DFT results

When PbSbO2Cl in Cmcm is calculated with PBE, the calculated lowest direct bandgap is 1.978 eV.
We ran HSE06@PBE on AgBi2S3Br (010) in P2_1/m (8.0 Å thick) and found that its calculated lowest direct bandgap is 1.776 eV.
When In2S3 (10-11) in R-3c (5.5 Å thick) is calculated with GLLB-SC, the calculated lowest direct bandgap is 3.048 eV. In the lab, bulk In2S3 (β, tetragonal, spinel type, I41/amd) shows a smallest direct gap of 2.03 eV.
When the (010) surface of Ta2O5 in Pmmn (19.5 Å film) is calculated with r2SCAN, the calculated lowest direct bandgap is 2.446 eV. When bulk Ta2O5 (Amm2) is measured, the band gap is 4.0 eV (powder, diffuse reflectance).
When Cs3HBr2 in P-6m2 is calculated with PBE, the calculated lowest direct bandgap is 3.039 eV.
We ran PBE on vacancy-ordered double perovskite K2PtBr6 (111) in Fm-3m (18.3 Å thick) and found that its calculated lowest direct bandgap is 1.279 eV.
When In5GaSe6 in Cm is calculated with HSE06@PBE, the calculated lowest direct bandgap is 0.904 eV.
When a sheet of ZrTiP2Cl2 in Pm (1 layer) is calculated with HSE06, the calculated lowest direct bandgap is 2.492 eV.
We ran HSE06@PBE on InGaN2 (11-20) in P3m1 (8.3 Å thick) and found that its calculated lowest direct bandgap is 1.778 eV. Experiment gives In0.5Ga0.5N (alloy, wurtzite, P63mc) a band gap of 1.75 eV (film, 295 K, optical absorption).
When the (001) surface of beta-ZnP2 in P21/c (11.2 Å film) is calculated with PBE, the calculated lowest direct bandgap is 0.347 eV. In experiments on bulk ZnP2 (beta, monoclinic, P21/c), the band gap is 1.6 eV (exciton optical spectroscopy).
We ran SCAN on rocksalt PbS (110) (4.2 Å thick) and found that its calculated lowest direct bandgap is 2.166 eV. In the lab, bulk PbS (rocksalt, Fm-3m) shows a smallest direct gap of 0.41 eV (300 K, direct).
When a two-dimensional crystal of GaTe in R3m (1-layer slab) is calculated with LDA, the calculated lowest direct bandgap is 1.809 eV. Experimentally, GaTe (P63/mmc) has a smallest direct gap of 1.45 eV (film, optical transmission).
When fluorite CdF2 (111) (9.5 Å thick) is calculated with PW91, the calculated lowest direct bandgap is 3.394 eV. In the lab, bulk CdF2 (Fm-3m) shows a smallest direct gap of 8.4 eV.
When Zn2SSe (11-20) in R3m (3.9 Å thick) is calculated with HSE06@PBE, the calculated lowest direct bandgap is 3.698 eV.
We ran HSE06 on a sheet of CdCl2 in R-3m (2 layers) and found that its calculated lowest direct bandgap is 4.941 eV. In experiments on bulk CdCl2 (R-3m), the band gap is 6.4 eV (single crystal, near-normal-incidence reflectance).
When PbCdSSe (10-10) in P6_3mc (10.7 Å thick) is calculated with HSE06@PBE, the calculated lowest direct bandgap is 2.142 eV.
When the (110) surface of zinc-blende SiGe in F-43m (9.9 Å film, hydrogen-capped) is calculated with HSE06, the calculated lowest direct bandgap is 1.756 eV.
We ran PBE+D3 on a two-dimensional crystal of BiSbSeTe2 in P2/m (number of layers: 2) and found that its calculated lowest direct bandgap is 0.493 eV.
When the (11-20) surface of LiGaTe2 in R3m (6.5 Å film) is calculated with PBEsol, the calculated lowest direct bandgap is 1.039 eV. Experimentally, bulk LiGaTe2 (I-42d) has a band gap of 2.41 eV.
When rocksalt ScN (001) in Fm-3m (9.0 Å thick) is calculated with HSE06, the calculated lowest direct bandgap is 1.069 eV. When bulk ScN (rock-salt, Fm-3m) is measured, the smallest direct gap is 2.1 eV.
We ran PBEsol+D3 on Cd5S4Se (100) in Imm2 (8.3 Å thick) and found that its calculated lowest direct bandgap is 1.604 eV.
When ScSbSe2Te in R3m is calculated with PBE+D3(BJ), the calculated lowest direct bandgap is 0.656 eV.
We ran PBE on GaAlN2 (11-20) in P3m1 (6.3 Å thick) and found that its calculated lowest direct bandgap is 2.142 eV.
We ran PBE on ScAlN2 (110) in P4/mmm (6.4 Å thick) and found that its calculated lowest direct bandgap is 1.343 eV.
When In2GaAs3 (010) in Imm2 (12.6 Å thick) is calculated with LDA, the calculated lowest direct bandgap is 0.469 eV.
We ran HSE06@PBE on 2H-GaP (10-10) (6.7 Å thick) and found that its calculated lowest direct bandgap is 2.423 eV. Measurements on GaP (P63mc) find a band gap of 2.19 eV (nanostructure, film, 10 K, photoluminescence excitation).
We ran PBE on the (010) surface of MgZnO2 in Pmc21 (11.4 Å film) and found that its calculated lowest direct bandgap is 2.086 eV. In experiments on MgZnO2 (alloy, P63mc), the band gap is 4.5 eV (film).
When a two-dimensional crystal of InGaSSe in R3m (number of layers: 2) is calculated with HSE06, the calculated lowest direct bandgap is 2.059 eV.
When a two-dimensional crystal of BiSb5Te9 in Cm (1-layer slab) is calculated with rev-vdW-DF2, the calculated lowest direct bandgap is 0.961 eV.
We ran MS2 on the (010) surface of In3GaP2As2 in Cm (8.3 Å film) and found that its calculated lowest direct bandgap is 1.491 eV.
We ran r2SCAN on Pb5S4Se (11-20) in R-3m (8.4 Å thick) and found that its calculated lowest direct bandgap is 1.569 eV.
When monoclinic Cu2GeS3 (010) (17.0 Å thick) is calculated with B3LYP, the calculated lowest direct bandgap is 1.537 eV. When bulk Cu2GeS3 (Cc) is measured, the band gap is 1.65 eV (powder, 295 K, quantum-efficiency edge).